Measurements on the (110) surface of GaP (F-43m) find an electron affinity of 3.45 eV (single crystal, (110) face, cleaved surface, approximate preliminary value, photoemission). At the DFT (PBEsol) level, a zinc-blende gallium(III) phosphide(110) slab [F-43m] (thickness t = 9.6 Å) shows an electron affinity of 4.46 eV.

According to DFT (PBEsol), rhombohedral ordered Ga0.5Al0.5P0.5Sb0.5 [R3m] has a lowest optical phonon at the zone centre (negative if imaginary) of 56.18 cm⁻¹.

At the PBE+D3(BJ) level, monoclinic GaAl2BAs4 [Pm] shows a computed widest gap near the Fermi level of 0.418 eV and a computed gap between filled and empty levels of 0.418 eV.

According to DFT-LDA, Sb substituting for Se (next to 3 Nb) in NbWSe4 [P-6m2] (1 in 16) (remark: doubtful: it includes the strain energy of another functional's geometry) has a substitution energy of 1.68 eV.

At the DFT (PBEsol) level, the point defect V_Si (q = 0) (site 1 of 2) in hexagonal Si4C3Ge [P63mc] (32-atom simulation cell, with respect to the elemental phases) shows a formation energy of 4.03 eV.

According to DFT (PBE), trigonal CoPtNi [P3m1] (remark: doubtful: it includes the strain energy of another functional's geometry) has a formation energy of 0.02 eV/atom.

At the DFT (r2SCAN) level, the (11-20) surface of Si2GeSn [P3m1] (6.2 Å film, hydrogen-capped) shows an electron affinity of 3.01 eV.

According to PET-OMat-S (machine-learned potential), tetragonal LiSrAl2InP4 [P-42m] has a formation energy of -0.54 eV/atom.

At the DFT (PBE) level, the (001) surface of ramsdellite MnO2 [Pnma] (6.9 Å film) (remark: not the ground state) shows a largest spin moment on one atom of 3.022 μB.

At the DFT (r2SCAN) level, a vanadium substitutional on Hf in hexagonal hafnium diboride (1 in every 8 substituted) shows a lattice constant a of 3.115 Å, a lattice constant c of 3.439 Å, a mean distance from the doped site to its 12 nearest neighbours of 2.459 Å and a change in volume per atom of -2.281 %.

At the DFT (PBEsol) level, a monoclinic In3PAsSb(010) slab [Cm] (thickness t = 8.7 Å) shows a surface energy of 0.52 J/m2.

At the DFT-LDA level, the point defect V_W (q = 0) (site 1 of 3) in orthorhombic NbW3S8 [Pmm2] (24-atom host supercell) shows a density of states within about 0.4 eV of the Fermi level of 0.564 states/eV per atom.

At the DFT (PBEsol) level, an orthorhombic ordered Ga0.2Al0.8As(100) slab [Imm2] (thickness t = 6.0 Å) shows a mean distance to the nearest neighbour of 2.446 Å, a distance between the film's outermost nuclei of 4.502 Å and a shortest distance between two atoms of 2.429 Å.

At the PBE+D3(BJ) level, a 2D slab of orthorhombic TaMoSe4 [Pmmn] (thickness of 2 layers) shows a density of states within about 0.2 eV of the Fermi level of 0.590 states/eV per atom.

In experiments on the (10-10) surface of ZnO (P63mc), the ionisation energy is 7.82 eV ((10-10) face). At the DFT (PBE) level, a wurtzite zinc(II) oxide(10-10) slab [P63mc] (thickness t = 11.4 Å) shows an ionization energy of 5.82 eV.

At the DFT-LDA level, a tetragonal CaNi2Si2(100) slab [I4/mmm] (thickness t = 6.0 Å) shows a work function of 3.92 eV.